## AuCs₂F₆Pd [No. 225]
DFT (LDA) results
average volume per atom: 16.2 A^3/atom

## BaSrTi2O6 [P4/mmm], -1.5% biaxial strain in the (001) plane
CHGNet 0.3.0+D3(BJ) (machine-learned potential) results
average volume per atom: 12.2 A^3/atom

## NiSi₂Ta [No. 31]
DFT-r2SCAN results
average volume per atom: 13.1 A^3/atom

## GaIn₃Se₂Te₂ [No. 156]
DFT (LDA) results
average volume per atom: 29.7 A^3/atom

## Co₃Ni₃Pt₂ [No. 115], -1.6% biaxial strain parallel to (001)
SevenNet-l3i5 (machine-learned potential) results
average volume per atom: 11.9 A^3/atom

## purple plague (AuAl₂), [111] axis strained uniaxially by -1%
EAM (force field) results
average volume per atom: 20.0 A^3/atom
measured: unstrained AuAl2 (Fm-3m): volume 18.00 Å³/atom (diffraction)

## BeP₄Si₂Zn [No. 82], external pressure of 4 GPa
PET-MAD-S 1.6 (machine-learned potential) results
average volume per atom: 17.1 A^3/atom

## TlPbI3 [Pm-3m]
revPBE results
average volume per atom: 53.8 A^3/atom
measured: TlPbI3 (Cmcm): volume 40.81 Å³/atom (diffraction)

## barium iron niobate (Ba₂FeNbO₆) [No. 123], +1.6% biaxial strain parallel to (110)
DFT-PBE results
average volume per atom: 14.3 A^3/atom

## CdS₅Zn₄ [No. 119]
Stillinger-Weber (force field) results
average volume per atom: 20.7 A^3/atom

## Ge₆PbSn [No. 156], +2.25% biaxial strain parallel to (0001)
SevenNet-0 (machine-learned potential) results
average volume per atom: 28.5 A^3/atom

## Pb4SSe2Te [Pm]
r2SCAN+rVV10 results
average volume per atom: 30.2 A^3/atom